| crystal | space group | system | measured | functional | remark | result |
|---|---|---|---|---|---|---|
| ordered Sr0.5Ca0.5N2 | C2 | +2% uniaxial strain along [010] | - | r²SCAN | - | calculated bandgap 0.00 eV |
| Sn2HfSiO6 | R3 | -2% biaxial strain in the (0001) plane | - | GW (G₀W₀@HSE06) | - | calculated bandgap 3.44 eV |
| niobium disulfide | R3m | on the lattice of NbSe2 | - | rVV10 | - | electronic density of states near the Fermi level (within about 0.2 eV) 1.136 states/eV per atom; average band velocity magnitude at E_F 1.664 10⁵ m/s |
| GeSbSe3 | R-3 | +1% uniaxial strain along [1-100] | - | BEEF-vdW | without LO-TO splitting | highest-frequency Γ mode without LO–TO splitting 305 1/cm |
| K2BaSnI6 | R3 | - | - | GGA-PBEsol | - | shear modulus (VRH average) 3.69 GPa; E_VRH 10.19 GPa; stiffness matrix element C11 20.78 GPa; stiffness matrix element C12 14.07 GPa; stiffness matrix element C13 11.90 GPa |
| AlGa3SnSb2Te | Cm | - | - | r²SCAN | - | mass per unit volume 5.099 g/cm^3; mean distance to the closest neighbouring atom 2.643 Å; lattice parameter along the a axis 8.727 Å; lattice parameter b 8.733 Å; unit-cell parameter c 7.568 Å; angle β between the conventional lattice vectors a and c 124.9 ° |
| TiAg2Zn | I4/mmm | - | - | r2SCAN-L | - | electronic density of states near the Fermi level (within about 0.2 eV) 0.535 states/eV per atom; average band velocity magnitude at E_F 3.922 10⁵ m/s |
| VMnGa2 | F-43m | - | - | rSCAN | doubtful: a missing or small moment may come from starting with too little spin, or none | average volume per atom 12.8 Å^3/atom |
| ordered SrMg0.5Zn0.5 | R3m | - | - | PET-OMat-S (machine-learned potential) | without LO-TO splitting | highest-frequency Γ mode without LO–TO splitting 240 1/cm |
| WNbSi2 | P4mm | - | - | r²SCAN | - | ΔE_f -0.29 eV/atom |
| zinc-blende beryllium sulfide | F-43m | -2% uniaxial strain along [001] | - | PET-OMat-S (machine-learned potential) | without LO-TO splitting | highest-frequency Γ mode without LO–TO splitting 564 1/cm |
| NaAu3ZrSe4 | P-43m | - | - | r²SCAN | - | CBM effective mass 0.10 m_e |
| indium monotelluride-II | - | - | - | PBEsol+D3(BJ) | - | electronic density of states near the Fermi level (within about 0.4 eV) 0.383 states/eV per atom |
| calcium hafnate | R3c | - | - | GGA-PBEsol | doubtful: two programs disagree under PBEsol; without LO-TO splitting | highest-frequency Γ mode without LO–TO splitting 782 1/cm |
| bismuth bromide | C2/m | - | BiBr3 (P21/c): density = 5720 kg/m³ (298 K) | r2SCAN+rVV10 | - | lattice parameter along the a axis 7.132 Å; lattice parameter b 12.35 Å; unit-cell parameter c 6.825 Å; mass per unit volume 5.282 g/cm^3; mean distance to the closest neighbouring atom 2.873 Å; angle β between the conventional lattice vectors a and c 110.2 ° |
| In2AlBSb4 | P-42m | - | - | PET-MAD-S 1.6 (machine-learned potential) | - | stiffness matrix element C44 36.50 GPa; highest Γ-point phonon frequency of the simulation cell 449.7 1/cm; polycrystalline Poisson's ratio ν (Hill average) 0.275; estimated Vickers hardness (empirical correlation) 4.379 GPa; longitudinal sound speed in the polycrystalline material 4.132 km s⁻¹; transverse elastic wave velocity in the polycrystal 2.300 km s⁻¹ |
| RbBaSb | P63/mmc | - | - | GGA-PBEsol | without LO-TO splitting | highest-frequency Γ mode without LO–TO splitting 135 1/cm |
| V4In3 | P6/mmm | on the lattice of Ti4In3 | - | r²SCAN | doubtful | net magnetic moment μ 0.59 μB per atom |
| Cs2AuH5 | I4mm | - | - | GGA-PBEsol | - | hole eff. mass (directional harmonic avg.) 1.258 m_e; shear modulus (VRH average) 5.07 GPa; E_VRH 13.30 GPa; stiffness matrix element C11 17.86 GPa; stiffness matrix element C12 7.87 GPa |
| InGa3NAs3 | Pm | +3% biaxial strain in the (010) plane | - | SevenNet-0 (machine-learned potential) | - | strain energy 9.619 meV/atom; average in-plane stress (σ_xx + σ_yy)/2 (tensile > 0) 2.256 GPa |
| ordered Hf0.5Zr0.25Ti0.25S2 | Pm | - | - | r2SCAN+D3(BJ) | doubtful: the cell and its end members may not have kept one structure | mixing energy relative to HfZrS4 and HfTiS4 in the P2/m structure 7.545 meV/atom |
| LaRhAl5 | P4/mmm | - | - | SCAN+rVV10 | - | ΔE_f -0.63 eV/atom |
| PbSnO3 | R-3 | at 6 GPa | PbSnO3 (Fd-3m) at ambient pressure: volume = 15.39 Å³/atom (diffraction) | PET-OMAD-S (machine-learned potential) | - | average volume per atom 14.6 Å^3/atom |
| BaMgF2 | R-3m | - | - | PET-MAD-S 1.6 (machine-learned potential) | - | average volume per atom 23.7 Å^3/atom |
| ordered Mg0.75Cd0.25O | C2/m | - | - | mBJ | - | hole eff. mass (directional harmonic avg.) 1.411 m_e |
| Ti3NbC2 | R-3m | - | - | GGA-PBEsol | without LO-TO splitting | highest-frequency Γ mode without LO–TO splitting 696 1/cm |
| zinc germanate | I-42d | at 9 GPa | Zn2GeO4 (R-3) at ambient pressure: highest zone-centre phonon = 802 cm⁻¹ (micro-Raman) | r2SCAN+D3(BJ)-ATM | without LO-TO splitting | highest-frequency Γ mode without LO–TO splitting 802 1/cm |
| BaBi2O4 | Cmcm | - | - | r²SCAN | - | hole eff. mass (directional harmonic avg.) 1.308 m_e |
| BaRhSiGe2 | Fmm2 | - | - | r²SCAN | - | average nearest-neighbor distance around Si (CN = 4) 2.648 Å |
| PbCdBr2I2 | C2/m | +2.25% shear strain between [010] and [001] | - | r2SCAN+D3(BJ) | without LO-TO splitting | highest-frequency Γ mode without LO–TO splitting 136 1/cm |
| WMo2S5Te | P3m1 | +0.5% biaxial strain in the (0001) plane | - | r2SCAN+D3(BJ) | - | lowest optical phonon frequency at Γ (imaginary shown as negative) 22.83 1/cm |
| Sr2PtZn | R3m | - | - | MS-B86bl | - | electronic density of states near the Fermi level (within about 0.2 eV) 0.601 states/eV per atom; average band velocity magnitude at E_F 4.979 10⁵ m/s |